Calculated properties

compound	symmetry	system	observed	functional	result
Fe-Pt-Pd-Ni compound FePtPdNi5	P4/mmm	-	-	EAM (force field)	V/N 11.8 Å³ per atom
cadmium mercury selenide (Cd4HgSe5)	R3m	-	-	GGA-PBEsol	Hill-averaged shear modulus GH 15.04 GPa; Hill-averaged Young's modulus 41.15 GPa; C11 77.06 GPa; C12 42.00 GPa; C13 37.02 GPa; C33 80.98 GPa
Y-Cu-Ga compound Y2CuGa	P4/mmm	-	-	MACE-MPA-0 (machine-learned potential)	C44 43.66 GPa; polycrystalline Poisson's ratio ν (Hill average) 0.276; polycrystalline longitudinal elastic wave velocity vl 4.567 km/s; vt (polycrystal) 2.539 km/s; Debye temperature derived from elastic moduli 299.7 K
gold aluminum selenide (AuAlSe2)	Pccm	-	-	r2SCAN+rVV10+SOC	V/N 25.3 Å³ per atom
Hf2TiRh	P4/mmm	-	-	r²SCAN	V/N 18.3 Å³ per atom
Hf-Au-Al compound HfAu4Al3	P4/mmm	-	-	HSE	theoretical E_gap 0.00 eV
zinc telluride (ZnTe)	R-3m	-	ZnTe (F-43m): volume 28.22 Å³/atom (diffraction)	r2SCAN+D3(BJ)	V/N 27.8 Å³ per atom
Sr-Y-Pt compound SrYPt2	Amm2	in the unit cell of CaYPt2	-	WC	density of electronic states g(E) within roughly 0.2 eV on either side of the Fermi level 0.470 states/eV per atom; mean carrier speed at the Fermi energy 5.013 10⁵ m/s
Zr-Ag-Ga compound ZrAg5Ga	P4/mmm	-	-	SCAN+rVV10	density of electronic states g(E) within roughly 0.2 eV on either side of the Fermi level 0.674 states/eV per atom
Sc2InGaN4	P2/m	+1.6% biaxial strain in the (001) plane	-	HSE	theoretical E_gap 2.63 eV
Cd3SeSTe	C2221	-	-	r²SCAN	hole eff. mass (directional harmonic avg.) 0.255 m_0; largest normal-mode wavenumber at the simulation cell's Brillouin-zone center 262.4 cm⁻¹; energy of mixing ΔE_mix (reference states: Cd3Se2Te and Cd3S2Te, both in space group I-4m2) 0.500 meV/atom
Li2Al2TeSe3	C2	-	-	r²SCAN	largest normal-mode wavenumber at the simulation cell's Brillouin-zone center 375.6 cm⁻¹; energy of mixing ΔE_mix (reference states: LiAlSe2 and LiAlTe2, both in space group I-42d) 10.90 meV/atom